Simulation summary

Q: What does DFT-PBEsol give for HgZnSeTe [P3m1] (+3% biaxial strain in the (11-20) plane, other dimensions held)?
A: The theoretical energy band gap is 0.0 eV.

Task: estimate the GW (G0W0 from PBE) result for MgZn<sub>2</sub>O<sub>3</sub> [P-3m1, trigonal] (under 12 GPa).
Answer: theoretical energy band gap 3.6 eV
In the lab, MgZn2O3 (alloy, P63mc) shows a band gap of 3.99 eV (film, optical transmission).